Calculated properties

Within DFT (PBE), calcite-type cadmium carbonate is found to have a volume of 12.1 Å³/atom. When it is measured, the volume is 11.39 Å³/atom (diffraction).

Yb in P63/mmc was studied in DFT (PBE) (remark: doubtful), where its crystallographic density D_x equals 8.399 g cm⁻³, its mean nearest-neighbour distance equals 3.638 Å, its cell parameter a equals 3.638 Å, its lattice parameter c equals 5.970 Å and its closest interatomic contact involving ytterbium equals 3.638 Å. In experiments on Yb (fcc, Fm-3m), the density is 6.97 g/cm³ (298 K).

mercury thiogallate in Ama2 (biaxial ε_∥ = -1.2%, (001) plane) was studied in DFT (PBEsol), where its volume equals 22.4 Å³/atom. Experiment gives unstrained HgGa2S4 (I-4) a volume of 22.21 Å³/atom (diffraction).

Within DFT (r2SCAN), TaVC in P-3m1 is found to have a volume of 12.4 Å³/atom.

Within Tersoff (force field), GeSi2 in P-3m1 (+1.2% uniaxial strain along [1-100]) is found to have a volume of 21.0 Å³/atom.

Within MACE-MPA-0 (machine-learned potential), cubic perovskite SRO is found to have a volume of 12.6 Å³/atom. In experiments on SrRuO3 (Pnma), the volume is 12.08 Å³/atom (diffraction).

TaSbV2O10 in P4 (+0.8% biaxial strain in the (001) plane) was studied in DFT (PBEsol) (remark: doubtful), where its orientationally averaged effective hole mass (harmonic average) equals 1.847 m₀.

Within AM05+SOC, VMo2N3 in P-6m2 is found to have a density of states within about 0.4 eV of the Fermi energy of 0.486 states/eV per atom.

cuprous aluminate in P3m1 was studied in DFT (PBE), where its volume equals 11.5 Å³/atom. Experiment gives CuAlO2 (R-3m) a volume of 10.04 Å³/atom (diffraction).

Within DFT (r2SCAN), HfTa7N8 in Cmmm is found to have a density of states within about 0.4 eV of the Fermi energy of 0.364 states/eV per atom.

Within DFT (PBEsol), Al2PAs in R3m (+0.5% uniaxial strain along [0001]) is found to have a softest optical mode frequency at q = 0 (negative if unstable) of 86.15 cm^-1 and a mean electronic dielectric constant ε_∞ of 8.947.

Within DFT (PBEsol), Heusler-type trimanganese silicide (remark: doubtful; without LO-TO splitting) is found to have a maximum zone-center phonon frequency (no LO-TO splitting) of 367 cm^-1.

HfTaC2 in P-4m2 was studied in PET-OMat-S (machine-learned potential), where its softest optical mode frequency at q = 0 (negative if unstable) equals 121.4 cm^-1.

PtSn4 in Ccce was studied in DFT-LDA, where its density of states within about 0.2 eV of the Fermi energy equals 0.310 states/eV per atom.

Within DFT (PBEsol), In3Ga3N4As2 in Cm (biaxial ε_∥ = +1%, (001) plane) is found to have a volume of 16.9 Å³/atom.

Ni3Cu3Sb2 in Pmm2 was studied in DFT-LDA, where its formation enthalpy equals -0.06 eV atom⁻¹.

Bi3As5 in R3m was studied in TPSS (remark: doubtful), where its density of states within about 0.2 eV of the Fermi energy equals 0.072 states/eV per atom.

TaNbW2Mo2 in Amm2 (-1% uniaxial strain along [010]) was studied in PET-OMAD-S (machine-learned potential), where its volume equals 16.1 Å³/atom.

W4S3Se5 in P3m1 (uniaxial strain ε = +0.75% along [0001]) was studied in DFT-LDA, where its average electron effective mass equals 0.36 m₀.

Within DFT (PBEsol), PbFCl-type PbFI is found to have a calculated bandgap energy of 1.79 eV.

Within MACE-MPA-0 (machine-learned potential), Fe2CoNi in P4mm (+0.75% uniaxial strain along [100]) is found to have a strain energy per atom of 0.262 meV per atom and an applied uniaxial stress (σ > 0 for tension) of 0.902 GPa.

TaVMoO8 in P1 (P1 ordered phase, 80% dissimilar pairs) was studied in DFT (PBEsol), where its formation enthalpy equals -2.35 eV atom⁻¹.

AgHfS2 in R3m was studied in revPBE, where its density of states within about 0.2 eV of the Fermi energy equals 0.444 states/eV per atom and its mean Fermi velocity ⟨v_F⟩ equals 4.639 10⁵ m/s.

Within PET-OMAD-S (machine-learned potential), a freestanding sheet of platinum diselenide (uniaxial strain ε_yy = -0.5%, y in-plane and ⊥ shortest lattice vector) (remark: without LO-TO splitting) is found to have a maximum zone-center phonon frequency (no LO-TO splitting) of 237 cm^-1.